Simulation summary

| Crystal | Symmetry | Case | Functional | Volume per atom [Å³ per atom] | measured |
|---|---|---|---|---|---|
| VTaO4 | Cmmm, #65 | - | DFT (PBE) | 11.3 | - |
| Al4S3Se3 | P2/m | - | DFT (LDA) | 19.7 | - |
| NiPd | Pmmn, #59 | - | EAM (force field) | 13.1 | - |
| MnHfSi2 | Pmn2_1, #31 | - | PET-OMat-S (machine-learned potential) | 14.4 | - |
| TiS2 | Pa-3, #205 | - | PBE+D3(BJ) | 17.4 | TiS2 (C2/m): volume 39.12 Å³/atom (diffraction) |
| MoWSe4 | P-6m2, #187 | - | rev-vdW-DF2 | 20.6 | - |
| NbTaTi2N4 | P2/m, #10 | at 8 GPa | PET-OMAD-S (machine-learned potential) | 9.6 | - |
| WNbCN | Pmm2, #25 | -3% (010) biaxial strain | DFT (r2SCAN) | 10.3 | - |
| AlPtRhFe | Pmmm, #47 | +1% [010] uniaxial strain | DFT (PBEsol) | 13.5 | - |
| ZrOS | P2_13, #198 | +2.25% (001) biaxial strain | PET-OMAD-S (machine-learned potential) | 15.5 | unstrained ZrOS (P213): volume 15.40 Å³/atom (diffraction) |
| Fe2KSe2 | I4/mmm, #139 | at 1.5 GPa | PET-OMat-S (machine-learned potential) | 19.0 | - |
| ZnAgCa | C2/m, #12 | +1.5% (001) biaxial strain | DFT (PBEsol) | 21.5 | - |
| Nb3Ta3Si4 | Amm2, #38 | +0.8% (001) biaxial strain | PET-OMat-S (machine-learned potential) | 16.1 | - |
| CoKSbO4 | R-3, #148 | - | PBE+U | 17.3 | - |
| AlInNAs | Pmm2, #25 | - | optB88-vdW | 19.2 | - |
| WTi | Cmmm, #65 | +1.2% [001] uniaxial strain | EAM (force field) | 16.9 | - |
| WTeO6 | R-3, #148 | +3% (0001) biaxial strain | DFT (PBE) | 13.4 | - |
| NiPd2PtGe4 | Pm, #6 | - | DFT (r2SCAN) | 15.5 | - |
| Hf2PtNiGe2 | P-4m2 | - | DFT (PBEsol) | 17.7 | - |
| Bi3AlSc2 | P-6m2, #187 | - | SevenNet-l3i5 (machine-learned potential) | 28.0 | - |
| Ge7Si3 | R3m, #160 | at 1 GPa | Tersoff (force field) | 21.5 | - |
| Al4PAs3 | Amm2 | - | MACE-MPA-0 (machine-learned potential) | 22.7 | - |
| SnGeS2 | Pmn2_1, #31 | - | rev-vdW-DF2 | 22.7 | - |
| CaF2-type NiSi2 | - | at 12 GPa | GFN1-xTB (tight binding) | 13.6 | NiSi2 (Fm-3m) at ambient pressure: volume 13.17 Å³/atom (diffraction) |